First-principles data

Formula; Space group; Case; Method; V/N [Å³/atom]; experimental value
monoclinic ordered PtNiSi0.5Ge1.5; Pm; -; r²SCAN; 14.6; -
Cd3CTe; Pmmm; -; GGA-PBE; 23.7; -
monoclinic LaBrCl2; Pm; under uniaxial strain of +3% in the [100] direction; GGA-PBE; 29.4; -
trigonal Ti2Se; P-3m1; -; SevenNet-0 (machine-learned potential); 18.0; Ti2Se (Pnnm): volume = 16.46 Å³/atom (diffraction)
triclinic CoCu4; P-1; -; EAM (force field); 11.7; -
HfTiVN3; I4mm; -; GGA-PBEsol; 9.9; -
rutile germanium(IV) oxide; -; -; RPBE; 10.0; volume = 9.23 Å³/atom (diffraction)
W6Ir5Pt; Pmm2; at 2.5 GPa; GGA-PBEsol; 14.7; -
tetragonal ordered In0.5Ga0.25Al0.25Sb; P-4m2; -; MACE-MPA-0 (machine-learned potential); 32.8; -
hexagonal WNbS2Se2; P-6m2; -; PBE+D3(BJ); 19.2; -
tetragonal NiCuAl2; P4/mmm; -; GGA-PBEsol; 12.3; -
trigonal ordered Ga0.5In0.5N; P3m1; -; LDA; 13.1; -